{"formula": "Cu5InSi2Se8", "sg": "C2", "xc": "r2SCANh", "enthalpy of formation [eV per atom]": -0.46}
{"formula": "Li3Ba3Lu2BiO9", "sg": "C2221", "xc": "r²SCAN", "enthalpy of formation [eV per atom]": -2.70}
{"formula": "NiWO4", "sg": "P-421m", "measured": "NiWO4 (P2/c): formation enthalpy = -270.9 kcal/mol (298 K)", "xc": "r2SCAN+U", "enthalpy of formation [eV per atom]": -1.90}
{"formula": "NiFeHfTi2Mo17S39", "sg": "P1", "xc": "r²SCAN", "enthalpy of formation [eV per atom]": -0.95}
{"formula": "NaLi2NbSi4O12", "sg": "P21", "xc": "r²SCAN", "enthalpy of formation [eV per atom]": -2.86}
{"formula": "Mg2RhP", "sg": "P63/mmc", "xc": "r²SCAN", "enthalpy of formation [eV per atom]": -0.58}
{"formula": "HfTiTe", "sg": "P4/nmm", "xc": "optB86b-vdW", "enthalpy of formation [eV per atom]": -0.48}
{"formula": "WMn2B4", "sg": "Immm", "xc": "PBEsol", "enthalpy of formation [eV per atom]": -0.45}
{"formula": "K4Na2(O2)3", "sg": "Pbca", "xc": "HSE06+D3", "enthalpy of formation [eV per atom]": -1.15}
{"formula": "Gd4Bi2O9", "sg": "I4/m", "xc": "r²SCAN", "enthalpy of formation [eV per atom]": -2.90}
{"formula": "Li2Ca2MgSn2Te6", "sg": "R3m", "xc": "r2SCAN+rVV10", "enthalpy of formation [eV per atom]": -1.07}
{"formula": "PtGe", "sg": "P213", "measured": "PtGe (Pnma): formation enthalpy = -91 kJ/mol (by direct synthesis calorimetry)", "xc": "r²SCAN", "enthalpy of formation [eV per atom]": -0.27}
{"formula": "Ac2MgSiN4", "sg": "Pnma", "xc": "r2SCAN+rVV10", "enthalpy of formation [eV per atom]": -1.43}
{"formula": "MgHg10TcTe4S8", "sg": "P1", "xc": "r2SCAN+rVV10", "enthalpy of formation [eV per atom]": -0.21}
{"formula": "CrZr2VN4", "sg": "Cm", "xc": "r²SCAN", "enthalpy of formation [eV per atom]": -1.46}
{"formula": "Ca3BN3", "sg": "P4/mmm", "xc": "r²SCAN", "enthalpy of formation [eV per atom]": -1.27}
{"formula": "Ga23Ge2As11P12", "sg": "P3m1", "case": "spin-paired calculation", "xc": "HSE06", "enthalpy of formation [eV per atom]": -0.43}
{"formula": "Mg(OH)F", "sg": "P-3m1", "xc": "r2SCAN+rVV10", "enthalpy of formation [eV per atom]": -2.60}
{"formula": "ScRh3Ge2", "sg": "P63/mmc", "xc": "r²SCAN", "enthalpy of formation [eV per atom]": -0.84}
{"formula": "Sr8Ca8Y7BeRu8O48", "sg": "P1", "xc": "r²SCAN", "enthalpy of formation [eV per atom]": -2.66}
{"formula": "Ba2Gd7Sb5Te4", "sg": "I4/mmm", "xc": "r²SCAN", "enthalpy of formation [eV per atom]": -1.51}
{"formula": "Ca8PtGe15O40", "sg": "Pm", "xc": "r2SCANh", "enthalpy of formation [eV per atom]": -2.21}
{"formula": "Tb6HgSe4", "sg": "Cmcm", "xc": "r2SCAN+rVV10", "enthalpy of formation [eV per atom]": -1.64}
{"formula": "Ba4NiPt3Si4", "sg": "R3", "xc": "r²SCAN", "enthalpy of formation [eV per atom]": -0.93}